{"compound": "InAlSi2Se6", "space_group": "P1", "method": "DFT-HSE06", "calculated E_gap [eV]": 3.10}
{"compound": "RbAuS", "space_group": "P2_1/m", "method": "r2SCAN+rVV10", "calculated E_gap [eV]": 2.34}
{"compound": "ScGaI6", "space_group": "R3", "method": "DFT-HSE06", "calculated E_gap [eV]": 2.08}
{"compound": "SrHgHf2O6", "space_group": "R32", "method": "DD-r2SCANH with spin-orbit coupling", "calculated E_gap [eV]": 3.81}
{"compound": "scheelite-type KTcO4", "method": "DFT-r2SCAN", "calculated E_gap [eV]": 3.72}
{"compound": "Na3Fe5O9", "space_group": "P-1", "method": "r2SCAN+U", "calculated E_gap [eV]": 1.91}
{"compound": "MgBe(SO4)2", "space_group": "P-4", "method": "GW (G0W0 from r2SCAN)", "calculated E_gap [eV]": 10.03}
{"compound": "RbAu3S2", "space_group": "P-3m1", "method": "DFT-HSE06", "calculated E_gap [eV]": 2.94}
{"compound": "KBaBiCl6", "space_group": "Pc", "method": "r2SCAN+rVV10", "calculated E_gap [eV]": 4.01}
{"compound": "LaRhS3", "space_group": "Pnma", "method": "DFT-HSE06", "calculated E_gap [eV]": 1.24}
{"compound": "Li2SiF6", "space_group": "P312", "method": "r2SCANh", "calculated E_gap [eV]": 10.70}
{"compound": "KIr2Ge2", "space_group": "I4/mmm", "method": "DFT-PBEsol", "calculated E_gap [eV]": 0.00}
{"compound": "Sn2P2S6", "space_group": "P-1", "system": "start: r²SCAN", "method": "GW (G0W0 from r2SCAN)", "calculated E_gap [eV]": 3.13}
{"compound": "BiSI", "space_group": "F-43m", "method": "DFT-HSE06", "calculated E_gap [eV]": 2.60, "lab value": "BiSI (Pnma): band gap = 1.63 eV (band-edge photoluminescence peak at room temperature)"}
{"compound": "RhOF", "space_group": "P2_1/c", "method": "DFT-r2SCAN", "calculated E_gap [eV]": 0.75}
{"compound": "Mg3BiSb", "space_group": "P3m1", "method": "HSE06+D3", "calculated E_gap [eV]": 0.49}
{"compound": "BaAuSb", "space_group": "P6_3/mmc", "method": "DFT-HSE06", "calculated E_gap [eV]": 0.00}
{"compound": "CaGeN2", "space_group": "I-42d", "method": "DFT-HSE06", "calculated E_gap [eV]": 4.06}
{"compound": "Rb2TeS2", "space_group": "Pmmn", "method": "DFT-HSE06", "calculated E_gap [eV]": 1.91}
{"compound": "Be3As2", "space_group": "I-42d", "method": "r2SCANh", "calculated E_gap [eV]": 1.34}
{"compound": "BaZrF6", "space_group": "R-3", "method": "DFT-r2SCAN", "calculated E_gap [eV]": 7.42}
{"compound": "BaBi2O6", "space_group": "P-31m", "method": "GW (G0W0 from HSE06)", "calculated E_gap [eV]": 3.64, "lab value": "optical gap = 1.93 eV (diffuse reflectance)"}
{"compound": "AsSCl", "space_group": "Pnma", "method": "DFT-HSE06", "calculated E_gap [eV]": 2.34}
{"compound": "Ca(ClO4)2·4H2O", "space_group": "P-1", "method": "an optimally tuned hybrid", "calculated E_gap [eV]": 10.66}
{"compound": "VBr4", "space_group": "Cmmm", "method": "r2SCAN+rVV10", "calculated E_gap [eV]": 0.43}
{"compound": "RbMn3O6", "space_group": "C2/c", "method": "DFT-HSE06", "calculated E_gap [eV]": 2.36}
{"compound": "TaW2N2", "space_group": "P6_3/mmc", "method": "DFT-r2SCAN", "calculated E_gap [eV]": 0.00}
{"compound": "Ni2AlSi3", "space_group": "R3m", "method": "DFT-r2SCAN", "calculated E_gap [eV]": 0.00}
{"compound": "GdHg6Sn", "space_group": "Fm-3m", "method": "DFT-r2SCAN", "calculated E_gap [eV]": 0.00}
{"compound": "ordered Sn0.5Ge0.5S", "space_group": "Pmc2_1", "method": "GW (G0W0 from r2SCAN)", "calculated E_gap [eV]": 1.64}
{"compound": "Hf3Se2S4", "space_group": "C2/m", "method": "HSE06 with spin-orbit coupling", "calculated E_gap [eV]": 1.51}
{"compound": "NaPt2Se3", "space_group": "R-3m", "method": "DFT-HSE06", "calculated E_gap [eV]": 1.34}